crystal; space group; system; method; remark; top zone-centre optical mode [cm⁻¹]; measured
Au2RhLu; P4/mmm, No. 123; on the lattice of ScRhAu2; HISS; without LO-TO splitting; 188; -
Ag2AcBS4; I222, No. 23; -2.4% uniaxial strain along [100]; HSE; without LO-TO splitting; 657; -
Ta2GaC MAX phase; P63/mmc; -; HSE; without LO-TO splitting; 692; -
BCl; P42/nmc, No. 137; at 0.5 GPa; LDA; without LO-TO splitting; 1402; BCl (P42/nmc) at ambient pressure: highest zone-centre phonon 1302 cm⁻¹ (Raman and infrared spectroscopy)
Si2S3O; C2, No. 5; +2% biaxial strain in the (010) plane; HSE; without LO-TO splitting; 965; -
NiRh2Ga3; P4/mmm; -; PET-OMat-S (machine-learned potential); without LO-TO splitting; 215; -
SnSi7; Cm, No. 8; -1.6% biaxial strain in the (001) plane; PET-OMat-S (machine-learned potential); without LO-TO splitting; 507; -
Sc3VO4Br4; Fmm2; at 6 GPa; CHGNet 0.3.0+D3(BJ) (machine-learned potential); without LO-TO splitting; 638; -
YHBr2; P63/mmc; +1.2% biaxial strain in the (0001) plane; rVV10; without LO-TO splitting; 1037; -
InAg2Bi; Pm; at 8 GPa; PET-OMat-S (machine-learned potential); "doubtful: it relaxed to a cell whose proportions differ from the given one's by over 8%; without LO-TO splitting"; 165; -
SnGeSi2O8; Immm, No. 71; -; r²SCAN; without LO-TO splitting; 913; -
Ga2Ni2RuCuV2; C222, No. 21; -; r²SCAN; without LO-TO splitting; 295; -